Simulation summary

When hcp Ag (space group P63/mmc) (+1% uniaxial strain along [0001], other dimensions held) is calculated with DFT-LDA (remark: without LO-TO splitting), the highest-frequency Γ mode without LO–TO splitting is 179 cm-1.

When Ta2Nb3P5 (space group R-3m) is calculated with DFT (PBEsol), the formation enthalpy is -0.61 eV atom⁻¹.

We ran HSE06@PBE on cesium lead tribromide (space group Amm2) and found that its calculated energy band gap is 2.24 eV.

We ran DFT-LDA on Sn2PbSi (space group Pmm2) (+1.5% biaxial strain parallel to (001)) (remark: doubtful) and found that its N(E) within ~0.2 eV of EF is 0.060 states/eV per atom.

When TiNbCN (space group R3m) is calculated with PW91, the N(E) within ~0.2 eV of EF is 0.358 states/eV per atom and the Fermi-surface average of vF is 6.106 10⁵ m/s.

We ran DFT (PBEsol) on BiAlO3 (space group R3m) and found that its volume per atom is 11.1 Å³ per atom.

We ran MACE-MPA-0 (machine-learned potential) on Li4CuFeO4 (space group P2/m) and found that its lowest q = 0 optical phonon frequency ν_opt (minus sign if imaginary) is 96.64 cm-1.

When cobalt monogermanide (space group Pnma) is calculated with r2SCAN meta-GGA (remark: doubtful: it includes the strain energy of another functional's geometry), the formation enthalpy is -0.08 eV atom⁻¹.

When ordered In1.5Ga0.5O3 (space group R3) (+1.5% biaxial strain parallel to (0001)) is calculated with PET-OMat-S (machine-learned potential), the volume per atom is 12.6 Å³ per atom.

As measured, TaP (I41md) has a bulk modulus of 225 GPa (synchrotron XRD in a diamond anvil cell). When tantalum phosphide (space group I41md) is calculated with optB88-vdW, the B0 is 201 GPa.

When Sc3Ga2N5 (space group I4/mmm) (on the lattice of Sc3In2N5) is calculated with DFT (PBE) (remark: doubtful: the gap is so narrow that the bands may be crossed or inverted), the calculated energy band gap is 0.07 eV.

Experimentally, unstrained AgTcO4 (I41/a) has a volume of 13.84 Å³/atom (100 K, diffraction). We ran r²SCAN+SOC on scheelite-type silver pertechnetate (space group I41/a) (ε_[001] = +1%, uniaxial) and found that its volume per atom is 13.5 Å³ per atom.